r²SCAN gives SnPd2Y (space group No. 225) (P = 5 GPa) a V/N of 18.5 Å^3/atom. As measured, SnPd2Y (Fm-3m) at ambient pressure has a volume of 18.96 Å³/atom (diffraction).